- trigonal Hf3S2Se3Te [P3m1]: rVV10 elastic constant C33 42.83 GPa, elastic constant C44 10.43 GPa, Poisson's ratio (Hill average) 0.239
- θ-Al2O3 [C2/m]: rigid-ion Morse (force field) volume 9 Å³ per atom; vs expt.: volume 9.37 Å³/atom (diffraction)
- cubic Sr6ZrO8 [Fm-3m], at 4 GPa: DD-RSH-CAM calculated band gap 7.0 eV
- rhombohedral CaBi2ZrO6 [R-3]: DFT-HSE06 calculated band gap 3.8 eV
- CaBe2P2 [P-3m1]: DFT-r2SCAN bulk modulus 86 GPa
- tetragonal AuInPd2 [P4mm]: r2SCAN-L (remark: doubtful) mean Fermi velocity 7.286 10⁵ m/s
- Mg2Pd2Al [Immm], +1% uniaxial strain along [001]: LAK calculated band gap 0.0 eV
- triclinic Zr3CuAu2Ga3Sn3 [P-1], -1% biaxial strain in the (010) plane: DFT-HSE06 calculated band gap 0.0 eV
- tetragonal K2CdSnS4 [I-42m], +1.5% biaxial strain in the (110) plane: SCAN0 calculated smallest direct gap 4.108 eV
- orthorhombic Ta5Sn [Cmmm]: DFT-HSE06 lowest optical phonon at the zone centre (negative if imaginary) 69.32 cm⁻¹
- rhombohedral MgCN2 [R-3m], -2% uniaxial strain along [11-20]: DFT-r2SCAN volume 11 Å³ per atom
- Au4InSn3 [Pmm2]: DFT-r2SCAN (remark: without LO-TO splitting) highest zone-center phonon 169 cm⁻¹
- tetragonal Sc4HfCd [P4/mmm]: WC volume 22 Å³ per atom
- AuNi2Si [I4/mcm]: PBEsol+DMFT largest lasting moment of a d shell in the paramagnet 0.058 μB, largest instantaneous moment of a d shell 0.972 μB, mass enhancement of the quasiparticles 1.288
- tetragonal ordered InP0.25As0.75 [P-4m2]: PET-OMat-S (machine-learned potential) mean lattice thermal conductivity at 300 K 20.94 W/(m K), lattice thermal conductivity across the c axis at 300 K 21.79 W/(m K), lattice thermal conductivity along the c axis at 300 K 19.25 W/(m K), mean lattice thermal conductivity at 300 K with a single isotope of each element 20.97 W/(m K)
- cubic Ti3TaC [Pm-3m]: DFT-HSE06 density of states within about 0.2 eV of the Fermi level 0.852 states/eV per atom, shear modulus (Hill average) 78.72 GPa, Young's modulus (Hill average) 206.1 GPa, elastic constant C11 282.8 GPa, elastic constant C12 128.6 GPa, elastic constant C44 79.80 GPa
- trigonal MgO [P3m1]: PBEsol+D3 calculated band gap 3.5 eV; vs expt.: MgO (rock-salt, Fm-3m): band gap 7.8 eV (approximate)
- YAgZnAl2 [I4mm]: HSE12s lowest optical phonon at the zone centre (negative if imaginary) 96.03 cm⁻¹
- monoclinic Cs2NaInI4 [P2/m]: DFT-r2SCAN mean distance from the Cs site to its 6 nearest neighbours 3.836 Å
- tetragonal CaNiC [P4_2/mmc]: v2-sregTM calculated band gap 0.0 eV
- tetragonal Mg4LaCd [P4/mmm]: DFT-PBEsol volume 24 Å³ per atom
- cubic Rh7Ga [Fm-3m]: DFT-HSE06 volume 14 Å³ per atom
- rhombohedral MgRh5 [R32], at 12 GPa: DFT-r2SCAN density of states within about 0.2 eV of the Fermi level 1.286 states/eV per atom
- Hf3Te2SH3Br3 [Cm]: r2SCAN+D3(BJ) hole mass (harmonic mean over directions) 0.689 m_e, highest zone-centre vibration of the computed cell 1198 cm⁻¹, energy of mixing from HfSHBr and HfTeHBr in the R3m structure 0.945 meV/atom
- trigonal BaSn2 [P-3m1]: rev-vdW-DF2 volume 35 Å³ per atom; vs expt.: volume 34.65 Å³/atom (293 K, diffraction)
- Ti3Sn [Pm-3m], +1.6% biaxial strain in the (001) plane: DFT-HSE06 calculated band gap 0.0 eV
- CoAg2Cu [P4/mmm]: DFT-HSE06 lowest optical phonon at the zone centre (negative if imaginary) 77.75 cm⁻¹
- Nb2Ga [I4/mmm]: MS-PBEl volume 17 Å³ per atom
- trigonal ordered ZnS0.5Se0.5 [P3m1], +1% biaxial strain in the (0001) plane: TASK calculated smallest direct gap 3.133 eV
- monoclinic ScSeF [C2/m]: r2SCAN+D3(BJ) density 4.468 g/cm³, mean distance to the nearest neighbour 2.326 Å, lattice constant a 9.445 Å, lattice constant b 3.723 Å, lattice constant c 6.334 Å, β of the conventional cell 107.4 °
- MoSbBi [I4/mmm]: rVV10 (remark: without LO-TO splitting) highest zone-center phonon 229 cm⁻¹
- cubic ScAgCuIn [F-43m], +2% biaxial strain in the (001) plane: AM05 volume 18 Å³ per atom